First-principles data

Ge2Si5C [#35] by PET-OMat-S (machine-learned potential) → atomic volume 18.3 Å3/atom
YNiIn2 [Cmcm] by SOGGA11 → atomic volume 22.2 Å3/atom; vs experiment: volume = 20.52 Å³/atom (diffraction)